Calculations on TaWO4 (Cmmm) with DFT-PBE yield an atomic volume of 11.7 Å3/atom.
With DFT-PBE, we obtain for LaYCr2O6 (R3) (+1% uniaxial strain along [0001]) a max. atomic spin moment ms of 2.627 Bohr magnetons, a strain energy Es of 0.046 meV atom⁻¹ and a σ (uniaxial, tension positive) of -0.312 GPa.
With PET-MAD-S 1.6 (machine-learned potential), we obtain for ordered Ta0.5Nb0.5P (Imm2) an atomic volume of 15.8 Å3/atom.
With PET-OMat-S (machine-learned potential), we obtain for Li2Ag4PtNi (R-3m) a formation enthalpy of -0.11 eV/atom.
With DFT-PBEsol, we obtain for B4N3P (Pmm2) (remark: doubtful: the gap is so narrow that the bands may be crossed or inverted) a calculated Eg (direct) of 0.239 eV.
With EAM (force field), we obtain for Co2NiCu3 (P-3m1) an elastic tensor component C44 of 50.79 GPa, an isotropic Poisson ratio (VRH) of 0.317, a polycrystalline longitudinal sound velocity of 5.055 km s⁻¹, a transverse wave speed cT in a polycrystalline solid of 2.619 km s⁻¹ and a θD^el of 387.4 K.
Calculations on zinc-blende GaN (F-43m) with DFT-PBE yield a formation enthalpy of -0.40 eV/atom. As measured, GaN (P63mc) has a formation enthalpy of -37.7 kcal/mol (N2 equilibrium pressure).
Calculations on SnMgO2 (P4mm) (at 8 GPa) with r2SCAN+D3(BJ) yield an atomic volume of 14.2 Å3/atom.
Calculations on CsO (Immm) with DFT (r2SCAN) yield an electron effective mass of 0.58 m_0.
Calculations on ordered Ge0.25Si0.75 (P3m1) (on the lattice of SnSi3) with DFT (r2SCAN) yield a mean nearest-neighbor separation of 2.466 angstrom and an average Ge-site bond length (4 nearest neighbors) of 2.494 angstrom.
Calculations on Li2PdO2 (Immm) with SevenNet-l3i5 (machine-learned potential) yield an atomic volume of 10.8 Å3/atom. Measurements on it find a volume of 10.41 Å³/atom (diffraction).
Calculations on La7Pd3 (P6_3mc) with DFT (r2SCAN) yield a mean density of states in a window of roughly ±0.4 eV centred on EF of 1.106 states/eV per atom.
With PET-MAD-S 1.6 (machine-learned potential), we obtain for BaPbZr2O6 (Pmm2) (+3% biaxial strain in the (001) plane) an atomic volume of 15.4 Å3/atom.
Calculations on Cd2SeSO6 (Pm) with DFT-PBEsol yield a mass per unit volume of 5.476 g cm⁻³, a mean nearest-neighbor separation of 1.760 angstrom, a unit-cell edge length a of 4.174 angstrom, a lattice parameter b of 5.349 angstrom, a c of 6.116 angstrom and a conventional unit cell angle β of 106.4 degrees.
Calculations on RuRhAl2 (Fm-3m) with DFT-PBE (remark: without LO-TO splitting) yield a highest phonon wavenumber at q = 0 (without LO–TO splitting) of 331 cm^-1.
Calculations on ZrGeO4 (I-4m2) with DFT-PBE yield a calculated Eg (direct) of 3.435 eV.
With PET-OMAD-S (machine-learned potential), we obtain for B2 LiMg (Pm-3m) (at 1.5 GPa) (remark: without LO-TO splitting) a highest phonon wavenumber at q = 0 (without LO–TO splitting) of 342 cm^-1.
With DFT-PBE, we obtain for Nb2C (P-3m1) (+1.5% uniaxial strain along [11-20], other dimensions held) a mean nearest-neighbor separation of 2.191 angstrom, a distance from carbon to the closest atom in its first coordination shell of 2.191 angstrom and a maximum distance from C to its first-shell neighbors of 2.209 angstrom.
With DFT (r2SCAN), we obtain for CoPd3Ni2Si3 (I-4m2) (at 3 GPa) an atomic volume of 14.0 Å3/atom.
Calculations on Sc2InAl2N5 (R3m) (R3m order with 12% unlike pairs) with DFT-PBEsol yield an atomic volume of 10.3 Å3/atom.
Calculations on YSc6InN8 (Cmmm) (+3% biaxial strain in the (001) plane) with PET-OMAD-S (machine-learned potential) yield an atomic volume of 12.3 Å3/atom.
With DFT-PBEsol, we obtain for BiNb2Ge2Sb (P4mm) an atomic volume of 19.3 Å3/atom.
With PBE+D3(BJ), we obtain for 1T-SnSe2 (-0.75% uniaxial strain along [1-100]) an average transverse strain of 0.246 %.
Calculations on hexagonal diamond Si (P63/mmc) (-0.75% biaxial strain in the (0001) plane) with MACE-MPA-0 (machine-learned potential) (remark: without LO-TO splitting) yield a highest phonon wavenumber at q = 0 (without LO–TO splitting) of 429 cm^-1. In experiments on unstrained Si (4-layer polytype, P63/mmc), the highest zone-centre phonon is 516 cm⁻¹ (powder, Raman at room temperature).
With DFT (r2SCAN), we obtain for a nanosheet of ordered TiS1.5Se0.5 (on the lattice of Hf2S3Se) an E_vac − E_CBM of 5.57 eV.
With MACE-MPA-0 (machine-learned potential), we obtain for ordered Ga0.25Al0.75Te (I-42m) a lowest ω_opt(Γ) (< 0 if imaginary) of -97.03 cm^-1.
Calculations on Ba2SiN2Cl2 (C2/m) (at 2 GPa) with r2SCAN+rVV10 yield an atomic volume of 24.5 Å3/atom.
Calculations on KAg2PS4 (I-42m) with PET-OMAD-S (machine-learned potential) (remark: without LO-TO splitting) yield a highest phonon wavenumber at q = 0 (without LO–TO splitting) of 515 cm^-1.
Calculations on ordered Ta0.5Nb0.5Co3 (P4/mmm) with PW91 yield a calculated band gap Eg of 0.00 eV.
Calculations on 1T-TiSe2 (P-3m1) (+2% biaxial strain in the (0001) plane) with DFT (LDA) yield an atomic volume of 20.3 Å3/atom. When unstrained TiSe2 (P-3m1) is measured, the volume is 21.80 Å³/atom (diffraction).
Calculations on Ti2NbAlC2 (P3m1) (at 3 GPa) with DFT-PBE yield a unit-cell edge length a of 3.091 angstrom, a c of 18.59 angstrom, a mass per unit volume of 5.175 g cm⁻³, a mean nearest-neighbor separation of 2.241 angstrom, a distance from aluminum to the closest atom in its first coordination shell of 2.846 angstrom and a maximum distance from Al to its first-shell neighbors of 3.091 angstrom.
With non-SCC DFTB (tight binding), we obtain for 21R-SiC a G_VRH of 186.4 GPa, a VRH-averaged elastic modulus E of 425.4 GPa, an elastic tensor component C11 of 461.3 GPa, an elastic tensor component C12 of 83.62 GPa, an elastic tensor component C13 of 48.65 GPa and an elastic tensor component C33 of 494.6 GPa. Experimentally, SiC (hexagonal (α), P63mc) has a shear modulus of 168.3 GPa (293 K). Experimentally, SiC (α (mainly 6H), P63mc) has a Young's modulus of 410 GPa (ceramic, 99.3% dense, sintered with 3700 ppm B, minor graphite).